Calculated properties

Crystal, Space group, System, Theory, Remark, K0 [GPa], expt.
AlVO4, Cmmm, -, MACE-MPA-0+D3(BJ) (machine-learned potential), -, 207, -
Cu2AlGaO4, P-3m1, -, DFT-PBEsol, -, 178, -
tetragonal IrRh4Al5, P4/m, -, PET-OMat-S (machine-learned potential), -, 196, -
rock-salt SnS, -, -, DFT-PBE, -, 56, "SnS (Pnma): bulk modulus = 38.68 GPa (polycrystal, 97% dense, ultrasonic speeds)"
orthorhombic Pd5CoGe3, Amm2, -, PET-OMat-S (machine-learned potential), -, 152, -
Hf5InN6, C2/m, -, MACE-MPA-0 (machine-learned potential), -, 250, -
NaCl-type TbN, -, -, DFT-PBE, -, 143, bulk modulus = 176 GPa (high-pressure X-ray powder diffraction to 43 GPa)
trigonal ordered Sn1.5Ge0.5C, P3m1, -, MACE-MPA-0 (machine-learned potential), -, 81, -
Na2CdSnO4, P-6m2, -, MACE-MPA-0 (machine-learned potential), -, 64, -
Ti3HfCAs3, R3m, -, PET-MAD-S 1.6 (machine-learned potential), -, 145, -
rock-salt ScN, Fm-3m, on the lattice of HfN, DFT-PBEsol, -, 196, "ScN (Fm-3m): bulk modulus = 221 GPa (powder, synchrotron XRD in a diamond anvil cell to 53.9 GPa)"
hexagonal Mn6RuPd, P-6m2, -, MACE-MPA-0 (machine-learned potential), -, 72, -
orthorhombic TiVCo2, Pmm2, -, SevenNet-0 (machine-learned potential), -, 155, -
PbRuO3, Pm-3m, -, DFT (r2SCAN), doubtful, 187, "PbRuO3 (orthorhombic perovskite Pbnm, Pnma): bulk modulus = 189.8 GPa (powder, 300 K, synchrotron XRD in diamond anvil cell)"
cubic RuCoAl2, Fm-3m, -, DFT-PBE, -, 191, -
cubic ordered AlSb0.75P0.25, P-43m, -, r²SCAN+D3(BJ), -, 65, -
cubic TiAl12, Im-3, -, SevenNet-0 (machine-learned potential), -, 77, -
orthorhombic Al3PAs2, Imm2, -, PET-OMAD-S (machine-learned potential), -, 72, -
orthorhombic Ti4CN3, Pmmm, -, GFN1-xTB (tight binding), -, 242, -
bcc Fe, Im-3m, -, DFT-PBE, -, 185, "bulk modulus = 169.8 GPa (293 K, soft iron)"
orthorhombic GePbCSn, Pmm2, -, PET-MAD-S 1.6 (machine-learned potential), doubtful: it relaxed to a cell whose proportions differ from the given one's by over 8%, 66, -
hexagonal YFe2, P63/mmc, -, SevenNet-l3i5 (machine-learned potential), -, 96, -
orthorhombic Ta3W2N5, Amm2, -, MACE-MPA-0 (machine-learned potential), -, 413, -
tetragonal ordered Ca0.5Sr0.5SnO3, P4/mmm, -, rigid-ion Morse (force field), -, 157, -